Formula & Symmetry & System & Method & Remark & Result & lab value \\
\hline
Cd1 Pt1 Se1 Te1 & P4/mmm & - & DFT (LDA) & doubtful & mean Fermi velocity 8.699 10⁵ m/s & - \\
Cd1 O3 Sn2 & P4/nmm & with the lattice vectors of Sn$_2$ZnO$_3$ & DFT (LDA) & - & density of states within about 0.4 eV of the Fermi level 0.196 states/eV per atom & - \\
calcite (CaCO$_3$) & - & +0.75% shear deformation between [1$\bar{1}$00] and [0001] & WC & - & energy relative to the unstrained cell 0.073 meV/atom; shear stress 0.255 GPa & - \\
Mo3 Nb1 Se8 & P$\bar{6}$m2 & - & DFT (r2SCAN) & doubtful: it includes the strain energy of another functional's geometry & formation energy -0.78 eV per atom & - \\
Bi1 Ga4 Sb3 & P$\bar{4}$3m & - & hybrid DFT (HSE06) & - & calculated band gap 0.00 eV & - \\
Co3 Ni1 Si8 & Cmmm & - & PET-OMAD-S (machine-learned potential) & - & volume 12.6 Å³ per atom & - \\
delafossite LaCuO$_2$ & - & - & MACE-MPA-0 (machine-learned potential) & - & formation energy -2.48 eV per atom & - \\
Al1 Ga1 N2 & R3m & +1% isotropic strain within the (11$\bar{2}$0) plane & PET-MAD-S 1.6 (machine-learned potential) & without LO-TO splitting & highest zone-center phonon frequency 704 cm⁻¹ & - \\
Co2ZrTi2 & I4/mmm & - & AM05 & - & density of states at the Fermi level 1.414 states/eV per atom & - \\
Ge1 O4 Si1 & Cmmm & [100] axis strained uniaxially by -1.2% & DFT (r2SCAN) & - & energy relative to the unstrained cell 2.063 meV/atom; uniaxial stress, positive in tension -6.557 GPa & - \\
C1 Si1 & P6$_3$/mmc & [11$\bar{2}$0] axis strained uniaxially by +2% & CHGNet 0.3.0 (machine-learned potential) & without LO-TO splitting & highest zone-center phonon frequency 652 cm⁻¹ & unstrained C1 Si1 (3-layer polytype, F-43m): highest zone-centre phonon = 795 cm⁻¹ (Raman) \\
Hf1 N5 Nb2 Zr2 & R3m & -1.6% isotropic strain within the (0001) plane & optB86b-vdW & - & density of states within about 0.2 eV of the Fermi level 0.339 states/eV per atom & - \\